Computed values

* HfTi3S8 (Cm): r²SCAN+D3(BJ) calculated band gap 0.38 eV
* low quartz (SiO2), under 6 GPa: PBE0+D4 calculated band gap 8.86 eV [expt.: SiO2 (hexagonal, P3121) at ambient pressure: band gap 8.9 eV (direct)]
* SrZnAsI (Pmm2, no. 25): DFT-PBE calculated band gap 0.93 eV
* ordered LiMg0.5Hg0.5 (Fm-3m, no. 225): MS2 calculated band gap 0.00 eV
* SrAl2HfO6 (P4/mmm, no. 123), under 5 GPa: HSE06@PBE calculated band gap 3.98 eV
* CuGaSn2O6 (R3, no. 146): DFT-PBE calculated band gap 0.00 eV
* InB5N4P2 (Amm2): DFT (LDA) calculated band gap 0.00 eV
* HfTaO4 (R-3m, no. 166): DFT (LDA) calculated band gap 0.00 eV
* SrRh2 (Fd-3m): revPBE calculated band gap 0.00 eV [expt.: band gap 0 eV (a metal, no gap)]
* VTiCoSi2 (I-4m2), on the lattice of ZrTiCoSi2: DFT-PBE calculated band gap 0.00 eV
* AlN, under uniaxial strain of +1.5% in the [11-20] direction: HSE06@PBE calculated band gap 5.42 eV [expt.: unstrained AlN (adamantine, P63mc): band gap 6.2 eV (300 K)]
* BiSeBr (Pnma, no. 62): HSE06@PBE calculated band gap 2.15 eV [expt.: optical gap 1.5 eV (light polarised E parallel to c)]
* HfGeO4 (Cmmm, no. 65), -3% isotropic strain within the (001) plane: MS2 calculated band gap 2.17 eV
* ZrGeSiO6 (P2, no. 3): HSE06@PBE calculated band gap 6.38 eV
* NaO3Cl (P21/m, no. 11): HSE06@PBE calculated band gap 6.84 eV
* Mg3CdZn4O8 (Pm), +2.4% biaxial strain in the (001) plane, other dimensions held: DFT-PBE calculated band gap 1.27 eV